Computed values

PBE predicts that hexagonal K₃Sb has a lowest optical phonon at the zone centre (negative if imaginary) of 36.23 cm⁻¹. RPBE predicts that a 2D form of HfSTe (remark: doubtful) has a work function of 4.6 eV. PBE+D3 gives SbTe₃ [R3m] (at p = 8 GPa) a volume of 28 Å³/atom. LDA predicts that chalcopyrite LiGaTe2 [I-42d] has a lowest optical phonon at the zone centre (negative if imaginary) of 41.04 cm⁻¹. PBE gives HfCo₂Si [P4/mmm] a density of states within about 0.2 eV of the Fermi level of 0.685 states/eV per atom. LDA gives LaB₆ [Pm3̄m] a density of states within about 0.2 eV of the Fermi level of 0.135 states/eV per atom. r²SCAN predicts that B1 YS has a density of states within about 0.2 eV of the Fermi level of 0.440 states/eV per atom, a mean Fermi velocity of 9.024 10⁵ m/s, a shear modulus (Hill average) of 49.65 GPa, a Young's modulus (Hill average) of 127.8 GPa, an elastic constant C11 of 245.8 GPa and an elastic constant C12 of 27.45 GPa. In the lab, it shows a shear modulus of 48.88 GPa (single crystal, isotropic average of ultrasonic single-crystal elastic constants), a Young's modulus of 125.5 GPa (single crystal, isotropic average of ultrasonic single-crystal elastic constants), a C11 of 250 GPa and a C12 of 20 GPa. PBEsol gives Ta2TiC3 [P-3m1] (-2.4% uniaxial strain along [0001]) a density of states within about 0.2 eV of the Fermi level of 0.310 states/eV per atom. revPBE gives Cu₂S [Cmcm] a calculated band gap of 0.0 eV. Experimentally, Cu2S (P21/c) has a band gap of 1.2 eV (p-type). MACE-MPA-0+D3(BJ) (machine-learned potential) predicts that Al₂SeS [P3m1] has a bulk modulus of 28 GPa. optB86b-vdW gives C54 TiSi₂ (under biaxial strain of +3% in the (010) plane, other dimensions fixed) a density of states within about 0.2 eV of the Fermi level of 0.401 states/eV per atom. SevenNet-l3i5+D3(BJ) (machine-learned potential) predicts that MoW₃S₈ [R3m] ((0001) biaxial strain, ε = -2.25%) has a volume of 17 Å³/atom. PBE gives rhombohedral Sb ((101̄0) biaxial strain, ε = -3%) a lattice constant c of 11.13 Å, a density of 6.611 g/cm³, a mean distance to the nearest neighbour of 2.921 Å, a shortest distance from Sb to its first shell of neighbours of 2.921 Å, a longest distance from Sb to its first shell of neighbours of 3.010 Å and a strain normal to the (10-10) plane of 2.352 %. As measured, unstrained Sb (rhombohedral, R-3m) has a = 4.307, c = 11.273 Å (hexagonal axes). As measured, unstrained Sb (trigonal, R-3m) has a density of 6.62 g/cm³ (293 K). RPBE gives a sheet of GeSb2Se2Te2 (remark: doubtful: it includes the strain energy of another functional's geometry) a formation energy of -0.1 eV/atom. PBEsol predicts that LiHgPO₄ [Pnma] (at the lattice parameters of LiCdPO₄) has a mean distance to the nearest neighbour of 1.717 Å and a mean distance from the Hg site to its 6 nearest neighbours of 2.341 Å. SevenNet-0 (machine-learned potential) gives K₄LiF₅ [R3̄m] a volume of 17 Å³/atom. LDA+U gives Sr₂TiSnO₆ [I4/m] a calculated smallest direct gap of 3.054 eV. PBEsol gives W₂PtNi [Pmmm] ((001) biaxial strain, ε = +1%) a calculated band gap of 0.0 eV. SevenNet-l3i5 (machine-learned potential) predicts that CaRuO3 [I4/mcm] has a lowest optical phonon at the zone centre (negative if imaginary) of -152.3 cm⁻¹. GFN1-xTB (tight binding) predicts that a 2D form of NbS₂ has a lowest optical phonon at the zone centre (negative if imaginary) of 187.4 cm⁻¹. r²SCAN predicts that Ruddlesden-Popper Sr2ZrO4 [I4/mmm] (-3% biaxial strain in the (001) plane) has a volume of 15 Å³/atom. r2SCAN+rVV10 gives Re3MoO12 [I4mm] (at 6 GPa) (remark: doubtful) a density of states within about 0.4 eV of the Fermi level of 0.181 states/eV per atom. bond-order (force field) gives ZnTe [F4̄3m] ((001) biaxial strain, ε = +3%) an energy relative to the unstrained cell of 8.867 meV/atom and a mean in-plane stress, positive in tension of 1.606 GPa. PBEsol gives Cs2Pt3S2Se2 [Fmm2] (+3% uniaxial strain along [100], other dimensions held) (remark: doubtful) a mean electron effective mass of 0.98 m_e.